Computed values

* GdRh3Hg3Ge4 (gadolinium rhodium mercury germanide) [P-6m2, #187]: PBE+U E<sub>f</sub> -0.14 eV atom⁻¹
* Mn<sub>2</sub>LiO<sub>4</sub> [No. 74]: DFT-r2SCAN (remark: not the ground state; doubtful: it includes the strain energy of another functional's geometry) E<sub>f</sub> -2.00 eV atom⁻¹; vs experiment: Mn2LiO4 (Fd-3m): formation enthalpy = -1381 kJ/mol (298 K)